Crystal	Symmetry	Case	Functional	Result	measured
ordered Ba0.5Ca0.5TiO3	P4/mmm	+1% uniaxial deformation along [110], cell otherwise fixed	r²SCAN	mean NN distance 2.111 Å; shortest Ba–X distance (X in the first shell) 2.779 Å; d_max from Ba to its first coordination shell 2.861 Å	-
Co7Ti4Ge6	Im-3m	-	AM05	DOS near EF (about ±0.4 eV) 0.634 states/eV per atom	-
tungsten triselenide (WSe3)	P4/ncc	-	PW91	calculated minimum direct energy gap 0.641 eV	-
Ni2KPBr	I4mm	under 2 GPa	TPSS	DOS near EF (about ±0.2 eV) 0.669 states/eV per atom	-
AlTi4GeC2	P-6m2	(0001) biaxial strain, ε = -1.2%	PBE	lattice constant a 3.041 Å; lattice parameter c 13.45 Å; mass density 4.858 g/cm³; mean NN distance 2.281 Å; shortest Ge–X distance (X in the first shell) 2.757 Å; d_max from Ge to its first coordination shell 3.041 Å	-
ordered Cd0.8Hg0.2Se	I-4m2	-	r²SCAN	lattice constant a 4.356 Å; lattice parameter c 30.64 Å; mass density 5.970 g/cm³; mean NN distance 2.660 Å; shortest Cd–X distance (X in the first shell) 2.656 Å; d_max from Cd to its first coordination shell 2.660 Å	-
TaVCo2	P4/mmm	-	PET-OMat-S (machine-learned potential)	C44 82.51 GPa; Poisson's ratio (Hill) 0.343; longitudinal sound speed in the polycrystalline material 5.015 km s⁻¹; speed of sound (shear waves, polycrystal) 2.454 km s⁻¹; ΘD (elastic) 348.3 K	-
cubic perovskite LAO	-	(001) biaxial strain, ε = +2%	PET-MAD-S 1.6 (machine-learned potential)	softest optical mode frequency at q = 0 (negative if unstable) 126.0 1/cm	-
PdCr3N	Pm-3m	-	PET-OMat-S (machine-learned potential)	G_VRH 99.39 GPa; isotropic Young's modulus in the Voigt–Reuss–Hill (VRH) scheme 244.5 GPa; C11 339.7 GPa; C12 56.63 GPa; C44 78.21 GPa; Poisson's ratio (Hill) 0.230	-
yttrium niobate (YNbO4)	P-4m2	under 16 GPa	HSEsol	calculated band gap Eg 2.99 eV	YNbO4 (C2/c) at ambient pressure: band gap = 4.4 eV (transmittance)
SnHgMn2	Pmmm	(100) biaxial strain, ε = +3%	PBE	calculated band gap Eg 0.00 eV	-
SnSi5C6	R3	-	GFN1-xTB (tight binding)	compression modulus 192 GPa	-